Calculated properties

Crystal	Space group	Case	lab value	Method	Remark	Result
MoN$_2$W	P3m1, #156	-	-	SevenNet-l3i5 (machine-learned potential)	-	energy of formation -0.3 eV/atom
(001) Al$_4$Cu surface	Immm, #71	21.1 Å thick	-	RPBE+D3	doubtful: it includes the strain energy of another functional's geometry	surface energy 1.2 J/m2
(100) Al$_2$As$_3$Ga surface	I$\bar{4}$m2, #119	10.1 Å thick	-	PBE+D3(BJ)	-	ionization energy 5.1 eV
LiGaS2	Pna21	-	band gap 3.93 eV (300 K, optical absorption)	BLYP	-	computed smallest direct gap 3.002 eV